Simulation summary

| Formula | Symmetry | System | Method | Remark | Magnetic moment per atom [μB/atom] | experiment |
|---|---|---|---|---|---|---|
| Ca3RuCrO6 | C2/c | - | PBE+U | - | 0.18 | - |
| NiFe | Pm-3m | at 2.5 GPa | DFT (PBE) | - | 1.75 | Fe0.5Ni0.5 (alloy, Fm-3m) at ambient pressure: saturation moment per atom 1.65 μB (magnetisation) |
| MnZnTe2 | P-6m2 | - | DFT-LDA | - | 1.17 | - |
| Li2Mn3NbO8 | C2/m | - | DFT (PBE) | - | 0.28 | - |
| λ-MnO2 | - | - | HSE06 hybrid DFT | - | 1.00 | - |
| Li2MoF6 | P42/mnm | - | DFT (PBE) | - | 0.22 | - |
| Li2Mn3F8 | R-3m | - | LDA (VWN) | - | 1.15 | - |
| MgCu4O5 | R-3m | - | DFT (PBEsol) | - | 0.00 | - |
| TiReS2Se2 | P-6m2 | on the lattice of WReS2Se2 | r2SCAN+rVV10 | - | 0.10 | - |
| LaScFe4 | F-43m | +3% uniaxial strain along [001] | RPBE | - | 1.26 | - |
| TiCoPtAl | Pmmm | -2.4% biaxial strain in the (001) plane | DFT (PBE) | - | 0.22 | - |
| NiPd | Pm-3m | - | LAK | - | 0.58 | - |
| NaVS2 | C2/m | - | DFT (PBEsol) | - | 0.00 | - |
| Ta3VSe8 | - | 2D sheet | DFT-LDA | doubtful | 0.03 | - |
| MnPtTe2 | Pmma | +2% uniaxial strain along [100] | HSE06 hybrid DFT | - | 1.03 | - |
| La2RuMnO6 | Fm-3m | - | PBE+U | - | 0.49 | - |
| GaVCGe | P3m1 | - | DFT-LDA | - | 0.19 | - |
| Cr2Cl3I3 | Amm2 | on the lattice of Ti2Cl3I3 | HSE03 | - | 0.75 | - |
| RhCo4Ag | P-6 | +4.5% biaxial strain in the (10-10) plane, other dimensions held | DFT (PBEsol) | - | 1.35 | - |
| VS2 | - | 2D sheet, on the lattice of NbS2 | r2SCAN meta-GGA | - | 0.33 | - |
| W2MoReSe8 | P3m1 | at 4 GPa | PBE+D3(BJ) | - | 0.00 | - |
| NiCoIn | P63/mmc | - | DFT (PBE) | - | 0.31 | - |
| VSnPtSe6 | P3m1 | - | r2SCAN+rVV10 | - | 0.14 | - |
| Fe2Co21B6 | Fm-3m | - | DFT (PBE) | - | 1.01 | - |